lithium gallium vanadium sulfide (LiGaVS4) [No. 74] / DFT-PBE / density of states within about 0.4 eV of the Fermi level: 0.446 states/eV per atom / spin polarisation near the Fermi level: 73.54 % / largest spin moment on one atom: 1.027 μB
ordered Hf0.5Ti0.5N [No. 59], neutral titanium monovacancy, 32-atom supercell / PW91 / density of states within about 0.4 eV of the Fermi level: 0.356 states/eV per atom
9R Li [R-3m], (11-20) surface, 4.6 Å film / DFT-r2SCAN / density of states within about 0.4 eV of the Fermi level: 0.489 states/eV per atom
zirconium molybdenum telluride (ZrMoTe8) [No. 89] / DFT-PBE / density of states within about 0.4 eV of the Fermi level: 0.353 states/eV per atom
platinum palladium silicide (PtPdSi2) [No. 11], germanium incorporated on the silicon sublattice (site 1 of 2), -3% biaxial strain in the (010) plane (indexed on the ordered cell), 1 in 16 / r2SCAN+D3(BJ)-ATM / density of states within about 0.4 eV of the Fermi level: 0.212 states/eV per atom
TiAlC2 [R-3m] / optB88-vdW / density of states within about 0.4 eV of the Fermi level: 0.424 states/eV per atom
copper nickel sulfide (CuNiS2) [No. 156], platinum incorporated on the nickel sublattice (site 3 of 3), 1 in every 9 substituted / DFT-PBEsol / density of states within about 0.4 eV of the Fermi level: 0.495 states/eV per atom
PdS2 [Pbca] / DFT-r2SCAN / density of states within about 0.4 eV of the Fermi level: 0.181 states/eV per atom
MoNbSe3Te [No. 156], arsenic incorporated on the selenium sublattice (site 1 of 3), 1 in every 12 substituted / r2SCAN+D3(BJ) (remark: doubtful: the cells may differ in a second way, such as a distortion that only some of them made, so their differences needn't come from the stated change) / density of states within about 0.4 eV of the Fermi level: 0.492 states/eV per atom
chromium tetraboride (CrB4) [No. 71] / DFT-PBE / density of states within about 0.4 eV of the Fermi level: 0.132 states/eV per atom
WSiC2 [R3m] / DFT (LDA) / density of states within about 0.4 eV of the Fermi level: 0.401 states/eV per atom
ordered PdGe0.5Si0.5 [No. 26] / AM05 / density of states within about 0.4 eV of the Fermi level: 0.295 states/eV per atom
copper (Cu), lead on a lattice site, 1 in every 27 substituted / DFT (LDA) / density of states within about 0.4 eV of the Fermi level: 0.297 states/eV per atom
RuCo2PtAl4 intermetallic [No. 65], neutral cobalt-on-platinum antisite, 32-atom supercell at -1.5% (001) epitaxial strain, {100} in tetragonal indexing / DFT (LDA) / density of states within about 0.4 eV of the Fermi level: 0.386 states/eV per atom
pyrite-type NiS2 [Pa-3] / revTPSS / density of states within about 0.4 eV of the Fermi level: 0.720 states/eV per atom
ordered W0.25Mo0.75N [No. 187], neutral nitrogen monovacancy (next to 6 Mo), 32-atom supercell / DFT-PBEsol / density of states within about 0.4 eV of the Fermi level: 0.411 states/eV per atom
La2AgCuSi2 [P-6m2], Cd substituting for Ag, 1 in 4 / DFT-PBEsol / density of states within about 0.4 eV of the Fermi level: 0.700 states/eV per atom
CoFe intermetallic [No. 166] / DFT-PBEsol (remark: doubtful) / density of states within about 0.4 eV of the Fermi level: 0.654 states/eV per atom / spin polarisation near the Fermi level: -54.38 %
NiTeSe [No. 156], neutral selenium monovacancy, 27-atom supercell / r2SCAN+D3(BJ) / density of states within about 0.4 eV of the Fermi level: 0.492 states/eV per atom
CuAu-type BiLi, zinc incorporated on the lithium sublattice, dopant: Zn, 6.25% / DFT-PBEsol (remark: doubtful: differences from other cells or methods may come from unequal k-meshes, smearings or other settings) / density of states within about 0.4 eV of the Fermi level: 0.336 states/eV per atom
YSc2N3 [P-3m1] / DFT-PBE / density of states within about 0.4 eV of the Fermi level: 0.037 states/eV per atom
manganese disulfide (MnS2) [No. 205] / DFT-PBE / density of states within about 0.4 eV of the Fermi level: 0.431 states/eV per atom / spin polarisation near the Fermi level: -93.66 % / largest spin moment on one atom: 1.253 μB [lab value: MnS2 (pyrite, Pa-3): ordered moment 5 μB (for Mn)]
Ni2MnIn intermetallic [No. 225] / DFT-r2SCAN / density of states within about 0.4 eV of the Fermi level: 0.575 states/eV per atom / spin polarisation near the Fermi level: -38.49 % / largest spin moment on one atom: 3.781 μB [lab value: ordered moment 3.7 μB (for Mn, 15 K, XMCD)]
orthorhombic osmium diboride [No. 59], platinum incorporated on the osmium sublattice, 1 in every 8 substituted / DFT-r2SCAN / density of states within about 0.4 eV of the Fermi level: 0.253 states/eV per atom
LaScIr4 intermetallic [No. 216], neutral iridium-on-scandium antisite, 24-atom supercell / DFT-PBEsol / density of states within about 0.4 eV of the Fermi level: 0.860 states/eV per atom
NbRu2Al intermetallic [No. 123], neutral aluminum monovacancy, 32-atom supercell / DFT (LDA) / density of states within about 0.4 eV of the Fermi level: 0.335 states/eV per atom
Fe3Sn intermetallic [No. 225], neutral iron-on-tin antisite, 32-atom supercell / DFT-PBEsol / density of states within about 0.4 eV of the Fermi level: 0.876 states/eV per atom / spin polarisation near the Fermi level: -33.77 % / net spin moment of the cell: 53.84 μB / largest spin moment on one atom: 2.625 μB
Fe2Co2PtNi7 intermetallic [No. 25] / DFT-PBEsol / density of states within about 0.4 eV of the Fermi level: 0.974 states/eV per atom / spin polarisation near the Fermi level: -59.00 % / largest spin moment on one atom: 2.849 μB
barium zirconium silver antimonide (BaZrAg2Sb4) [No. 99], tungsten incorporated on the zirconium sublattice, 1 in every 4 substituted / DFT (LDA) / density of states within about 0.4 eV of the Fermi level: 0.430 states/eV per atom
B33 ZrNi [Cmcm] / DFT-PBE / density of states within about 0.4 eV of the Fermi level: 0.849 states/eV per atom
iridium platinum silicide (IrPt3Si4) [No. 6], neutral silicon-on-platinum antisite (site 3 of 3), 32-atom supercell / DFT-PBE / density of states within about 0.4 eV of the Fermi level: 0.262 states/eV per atom
Laves phase Cu3Mg2Si / DFT-r2SCAN / density of states within about 0.4 eV of the Fermi level: 0.218 states/eV per atom